{"compound": "low-temperature LaIr₂Si₂", "method": "r²SCAN", "volume [Å³/atom]": 18, "observed": "volume = 17.18 Å³/atom (diffraction)"}
{"compound": "PrRuC₂", "space_group": "Amm2, #38", "method": "r²SCAN", "volume [Å³/atom]": 15}
{"compound": "Cu2ZnCl4", "space_group": "I-42m", "method": "r2SCAN+rVV10", "volume [Å³/atom]": 21}
{"compound": "YPt₅P", "space_group": "P4/mmm, #123", "method": "GGA-PBEsol", "volume [Å³/atom]": 16}
{"compound": "Cu₂BeSiSe₄", "space_group": "I4̄, #82", "method": "r²SCAN", "volume [Å³/atom]": 20}
{"compound": "Ti₃Si", "space_group": "Pm3̄n, #223", "method": "LDA", "volume [Å³/atom]": 15}
{"compound": "BeB₂Se₄", "space_group": "I4̄2m, #121", "method": "r²SCAN", "volume [Å³/atom]": 17}
{"compound": "tetragonal KHF₂", "method": "r2SCAN+rVV10", "volume [Å³/atom]": 13, "observed": "volume = 13.68 Å³/atom (diffraction)"}
{"compound": "Rb₃LuGe₃O₉", "space_group": "Cmcm, #63", "method": "r²SCAN", "volume [Å³/atom]": 18}
{"compound": "Cs₂Sn₂S₃", "space_group": "I2₁3, #199", "method": "r2SCAN+rVV10", "volume [Å³/atom]": 39}
{"compound": "Be₄B", "space_group": "P4/mcc, #124", "method": "r2SCAN+rVV10", "volume [Å³/atom]": 8, "observed": "Be4B (P4/nmm): volume = 8.00 Å³/atom (diffraction)"}
{"compound": "Hf₂Ta₄Pd", "space_group": "I4/mmm, #139", "method": "r²SCAN", "volume [Å³/atom]": 18}
{"compound": "La₂Yb", "space_group": "Immm, #71", "method": "r²SCAN", "volume [Å³/atom]": 36}
{"compound": "CsTl₃I₄", "space_group": "Pm3̄m, #221", "method": "r2SCAN+rVV10", "volume [Å³/atom]": 46}
{"compound": "Cu₄SeS₃", "space_group": "R3̄m, #166", "method": "r2SCAN+rVV10", "volume [Å³/atom]": 18}
{"compound": "HgI₄", "space_group": "Cmcm, #63", "method": "r2SCAN+rVV10", "volume [Å³/atom]": 41}
{"compound": "ScTiMo2C4", "space_group": "P-3m1", "method": "GGA-PBEsol", "volume [Å³/atom]": 10}
{"compound": "NaIn₂Te₄", "space_group": "I422, #97", "method": "r2SCAN+rVV10", "volume [Å³/atom]": 34}
{"compound": "Li2BeAs", "space_group": "P4/nmm", "method": "r²SCAN", "volume [Å³/atom]": 17}
{"compound": "Be₂TiN₂", "space_group": "P3̄m1, #164", "method": "r²SCAN", "volume [Å³/atom]": 8}
{"compound": "Mg₂PdPt", "space_group": "P4/mmm, #123", "method": "r²SCAN", "volume [Å³/atom]": 16}
{"compound": "AlF₃", "space_group": "P6/mmm, #191", "method": "r2SCAN+rVV10", "volume [Å³/atom]": 12, "observed": "AlF3 (R-3c): volume = 10.92 Å³/atom (diffraction)"}
{"compound": "Ru₂CdTe", "space_group": "Fm3̄m, #225", "method": "r²SCAN", "volume [Å³/atom]": 16}
{"compound": "Zn₃WN₄", "space_group": "P4̄3m, #215", "method": "LDA", "volume [Å³/atom]": 12}